Simulation summary

compound  symmetry  system  functional  remark  result  measured
InMgTlCl6  #149  -  GGA-PBEsol  doubtful  CBM effective mass 0.86 m0  -
Ga2Nb6C  #123  -  PBEsol+DMFT  -  long-time d-shell moment in the paramagnet (maximum over sites) 0.114 μ_B; largest instantaneous d-electron local moment 1.725 μ_B; ratio of the quasiparticle effective mass to the band mass 1.111  -
Ca3NbO4  P2/c  on the lattice of Ca3VO4  r²SCAN  -  wavenumber of the lowest-lying optical phonon at the Brillouin zone centre (negative if imaginary) -152.6 cm^-1  -
K4H2O2BrCl  Pm  -  r2SCAN+D3(BJ)-ATM  doubtful  hole effective mass (harmonic mean over directions) 3.611 m0  -
AgLaSb  #109  -  MACE-MPA-0 (machine-learned potential)  -  E_form -0.73 eV per atom  -
FeSi-type RuGe  -  +2.25% biaxial strain in the (111) plane  HSE  -  computed E_g^dir 0.678 eV; E(ε) − E(0) 18.60 meV/atom; ⟨σ_∥⟩ (tension positive) 9.063 GPa  unstrained RuGe (B20 cubic, P213): band gap 0.15 eV (ceramic, electrical resistivity)
ZnCd2BeS4  #160  +2.4% uniaxial strain along [11-20]  HSE  -  computed VBM–CBM gap 2.58 eV  -
SnCdAsSb  #160  +4.5% uniaxial strain along [0001]  GGA-PBEsol  -  density of states within about 0.2 eV of the Fermi energy 0.109 states/eV per atom; E(ε) − E(0) 11.88 meV/atom; σ (uniaxial, tension positive) 2.655 GPa  -
V2LaSi2C  #123  on the lattice of LaMo2Si2C  GGA-PBEsol  -  electrical resistivity at 300 K 47.0 μΩ-cm  -
Sc4S  #166  at 1 GPa  r2SCAN+D3(BJ)  -  computed VBM–CBM gap 0.00 eV  -
SnHf3O8  #215  -  GGA-PBEsol  without LO-TO splitting  maximum zone-center phonon frequency (no LO-TO splitting) 709 cm^-1  -
ZrS  #129  -1% biaxial strain in the (001) plane  HSE03  -  mean atomic volume 17.5 Å^3/atom  unstrained ZrS (P4/nmm): volume 19.88 Å³/atom (diffraction)
AlB2  #191  +2.4% uniaxial strain along [11-20]  r²SCAN  -  wavenumber of the lowest-lying optical phonon at the Brillouin zone centre (negative if imaginary) 269.0 cm^-1  -
RuZrS  #216  -  r²SCAN  -  E_form -0.77 eV per atom  -
Si5GeSn4  #119  at 8 GPa  r²SCAN  -  computed E_g^dir 0.361 eV  -
SnMnAgCuSe4  #82  on the lattice of CuAgHgSnSe4  r²SCAN  -  average distance from each atom to its closest neighbor 2.510 Å; average Mn-site bond length (4 nearest neighbors) 2.599 Å  -
AlGa2InSb4  #8  -  r²SCAN  -  average Sb-site bond length (4 nearest neighbors) 2.707 Å  -
CoPd2Ni3As3  Amm2  -  r²SCAN  -  density of states within about 0.4 eV of the Fermi energy 0.480 states/eV per atom; maximum zone-centre vibrational frequency of the computational cell 272.8 cm^-1; mixing energy relative to CoNiAs and PdNiAs in the P-62m structure -3.098 meV/atom  -
Ga2B4As3Sb3  #156  +2% biaxial strain in the (0001) plane  HSE  -  mean atomic volume 19.4 Å^3/atom  -
Co2MnMg  #123  -  HSE  doubtful: it relaxed to a cell whose proportions differ from the given one's by over 8%  S-wave velocity of the polycrystalline material 3.016 km s⁻¹; θ_D from the mean sound velocity 398.8 K  -
NiCo2Ge2  P3m1  -  HSE03  -  density of states within about 0.2 eV of the Fermi energy 0.336 states/eV per atom; G_Hill 76.12 GPa; E_VRH 201.3 GPa; second-order elastic constant C11 316.9 GPa; second-order elastic constant C12 184.0 GPa; second-order elastic constant C13 78.89 GPa  -
ZnNbHfC  #164  -  SevenNet-l3i5 (machine-learned potential)  without LO-TO splitting  maximum zone-center phonon frequency (no LO-TO splitting) 523 cm^-1  -
SnAlMg6  #123  -  OFR2  -  E_form -0.07 eV per atom  -
chalcopyrite SnZnSb2  -  +1.5% biaxial strain in the (110) plane  optB88-vdW  -  computed VBM–CBM gap 0.00 eV  unstrained SnZnSb2 (chalcopyrite, I-42d): band gap 0.4 eV (298 K)
face-centered cubic Al  -  -  SCAN  -  computed VBM–CBM gap 0.00 eV  band gap 0 eV (a metal, no gap)
Na2Be2AsP  Imma  -  MACE-MPA-0 (machine-learned potential)  -  E_form -0.42 eV per atom  -
TaHf3C4  #47  -  r2SCAN-L  doubtful: it includes the strain energy of another functional's geometry  E_form -1.05 eV per atom  -
Al3GaIn2N6  #156  -  GGA-PBEsol  without LO-TO splitting  maximum zone-center phonon frequency (no LO-TO splitting) 802 cm^-1  -
AlCaSi  #129  -  PET-OMat-S (machine-learned potential)  -  mean atomic volume 21.2 Å^3/atom  -
Ag2Sr2PAs  #187  at 3 GPa  HSE  without LO-TO splitting  maximum zone-center phonon frequency (no LO-TO splitting) 240 cm^-1  -
CuInTeS  Cc  -  GGA-PBEsol  -  mean atomic volume 24.8 Å^3/atom  -
CdPb2Se2Te  #164  -  CAM-B3LYP+SOC  -  computed E_g^dir 2.790 eV  -